Computed values

With DFT-PBE, we obtain for cotunnite HfO2 (Pnma, #62) an atomic volume of 10.2 Å^3/atom. Experiment gives HfO2 (P21/c) a volume of 11.53 Å³/atom (diffraction).
Calculations on Br1 Ga1 O1 (Pca21, #29) with r²SCAN+rVV10 yield a mass density of 4.35 g/cm³, a formation energy ΔEcp relative to the most competing phases of 5 meV per atom and an E_coh of 4.05 eV/atom.
Calculations on B4 Mn2 Ta1 (Immm, #71) with DFT (r2SCAN) yield a highest magnetic moment on any atom of 2.35 μB, a μ0M of 0.88 T, a Fermi-level spin polarization magnitude of 20 % and an energy by which FM order is favored over the best competing order of 61 meV per magnetic atom.
Calculations on F6 Rh1 Tl1 (R-3, #148) with DFT (r2SCAN) yield an atomic volume of 13.5 Å^3/atom.
Calculations on zircon (ZrSiO4) with hybrid DFT (HSE06) yield an atomic volume of 10.9 Å^3/atom. As measured, ZrSiO4 (I41/amd) has a volume of 10.90 Å³/atom (diffraction).
Calculations on NdMnNiGe2 (P42/mmc) with DFT (r2SCAN) (remark: 4f moments left out) yield a net magnetization of 0.00 μB per atom.
With r²SCAN+rVV10, we obtain for Cr1 Cs1 I3 (Pbcn, #60) an atomic volume of 38.7 Å^3/atom.
Calculations on B11 TiAu (P4/nmm) with DFT-PBE yield a mass density of 11.85 g/cm³, a formation energy ΔEcp relative to the most competing phases of -16 meV per atom, an E_coh of 4.61 eV/atom and a DOS at EF of 0.53 per eV per atom.
Calculations on Se3I2Br2 (P-1) with r²SCAN+rVV10 yield a net magnetization of 0.00 μB per atom.
With DFT (r2SCAN), we obtain for FeGa3O6 (Cm) a mass density of 5.58 g/cm³, a formation energy ΔEcp relative to the most competing phases of 88 meV per atom and an E_coh of 4.92 eV/atom.
Calculations on Br1 Cu1 Hg1 Se1 (Pmma, #51) with r²SCAN+rVV10 yield an atomic volume of 25.4 Å^3/atom. When it is measured, the volume is 25.45 Å³/atom (diffraction).
Calculations on Co2 La3 N3 (I4/mmm, #139) with DFT (r2SCAN) yield a net magnetization of 0.32 μB per atom.
With DFT (r2SCAN), we obtain for B1 C1 V2 (Cmcm, #63) a bulk modulus K of 282 GPa.
Calculations on Ni1 Pt1 Ti2 (Pmm2, #25) with DFT (r2SCAN) (remark: the magnetic order is undecided) yield a highest magnetic moment on any atom of 0.28 μB, a μ0M of 0.00 T, a Fermi-level spin polarization magnitude of 0.0 % and an energy by which FM order is favored over the best competing order of -2 meV per magnetic atom.
Calculations on Au2 Br8 Sn1 (C2/m, #12) with rev-vdW-DF2 yield a formation energy of -0.27 eV/atom.
With r²SCAN+U+rVV10, we obtain for NiCrBr4 (Pc) (remark: the magnetic order is undecided) a net magnetization of 0.33 μB per atom.
With hybrid DFT (HSE06), we obtain for quartz-type BPO4 a computed minimum vertical gap between the valence and conduction bands of 9.49 eV.
With hybrid DFT (HSE06), we obtain for Au1 Cl1 I1 (I-42d, #122) a computed minimum vertical gap between the valence and conduction bands of 1.11 eV.
With DFT (r2SCAN), we obtain for Fe1 Sb2 (Pnnm, #58) an atomic volume of 21.1 Å^3/atom. Measurements on it find a volume of 20.32 Å³/atom (diffraction).
With DFT-PBE, we obtain for Ge1 Lu2 Mg1 O6 (P21/c, #14) a formation energy of -2.80 eV/atom.
With DFT (r2SCAN), we obtain for Ba1 Be1 O6 Si2 (P21, #4) a computed minimum vertical gap between the valence and conduction bands of 6.00 eV.
With the RPA on formation and cohesion (on PBEsol's orbitals), we obtain for In1 Pd1 Y1 (P-62m, #189) (remark: from fcc In) a random-phase-approximation (RPA) formation energy of -0.89 eV/atom.
With hybrid DFT (HSE06), we obtain for cubic perovskite CsCaCl3 (Pm-3m) a computed minimum vertical gap between the valence and conduction bands of 6.98 eV.
Calculations on As1 Li1 Se2 (Pnma, #62) with DD-r²SCANH with spin-orbit coupling yield a computed bandgap of 1.66 eV. Experiment gives As1 Li1 Se2 (Cc) a band gap of 1.11 eV (powder).
With DFT (r2SCAN), we obtain for Mn1 S3 Zn2 (I-4m2, #119) a mass density of 3.87 g/cm³, a formation energy ΔEcp relative to the most competing phases of 6 meV per atom and an E_coh of 3.53 eV/atom.
With DFT (r2SCAN), we obtain for LuMgTl (P-62m) a mass density of 9.27 g/cm³, a formation energy ΔEcp relative to the most competing phases of -106 meV per atom, an E_coh of 3.05 eV/atom and a DOS at EF of 0.11 per eV per atom.
Calculations on I2 La2 Te1 (R-3m, #166) with DFT (r2SCAN) yield a mass density of 5.42 g/cm³, a formation energy ΔEcp relative to the most competing phases of -11 meV per atom, an E_coh of 4.27 eV/atom and a DOS at EF of 0.50 per eV per atom.
With a fit to the RPA's screening (on r²SCAN's bands), we obtain for Ag1 Bi1 I4 (P2/m, #10) a screening parameter of 1.17 Å⁻¹.
Calculations on LiFeTiO4 (Cm) with r²SCAN+U yield a formation energy of -2.52 eV/atom.
With r²SCAN+rVV10, we obtain for Ba1 Bi1 F1 Se2 (P4/nmm, #129) a formation energy of -1.97 eV/atom.
Calculations on CeCu2Al7 (Cmmm) with DFT-PBE yield a computed bandgap of 0.00 eV.
Calculations on Co10 Ge5 Mn4 Ta1 (I4/m, #87) with DFT (r2SCAN) yield a highest magnetic moment on any atom of 3.34 μB, a μ0M of 1.12 T, a Fermi-level spin polarization magnitude of 99 % and an energy by which FM order is favored over the best competing order of 136 meV per magnetic atom.